NaBiO3 in P-31c by hybrid DFT (HSE06) -> computed bandgap 2.78 eV [measured: NaBiO3 (R-3): optical gap = 2.6 eV (at an unstated temperature)]
lithium gallium selenide in Pmc21, No. 26 by hybrid DFT (HSE06) -> computed bandgap 2.46 eV [measured: LiGaSe2 (Pna21): band gap = 3.34 eV (single crystal, 298 K)]
Na2Ti15N18 in P-31m, No. 162 by DFT (r2SCAN) -> computed bandgap 0.00 eV
ordered BeTe0.5Se0.5 in Cmmm, No. 65 by hybrid DFT (HSE06) -> computed bandgap 3.08 eV
tetrahedrite-type Cu12Sb4Se13 by DFT (r2SCAN) -> computed bandgap 0.00 eV
SrAgAsS3 in P213, No. 198 by hybrid DFT (HSE06) -> computed bandgap 3.66 eV
thallium(I) telluride in P63/mmc, No. 194 by r2SCAN+rVV10 -> computed bandgap 0.00 eV
Mg4Cd4Zn7GeSe16 in P1, No. 1 by HSEsol -> computed bandgap 2.01 eV
Li2CdSiSe4 in Pnma, No. 62 by hybrid DFT (HSE06) -> computed bandgap 2.86 eV
Tl2Co2O7 in Fd-3m, No. 227 by DFT (r2SCAN) -> computed bandgap 0.21 eV
LiBa8Al12AsO24 in P-43m, No. 215 by r2SCANh -> computed bandgap 1.58 eV
Ga5Sb3O12 in Ia-3d, No. 230 by DFT (r2SCAN) -> computed bandgap 2.84 eV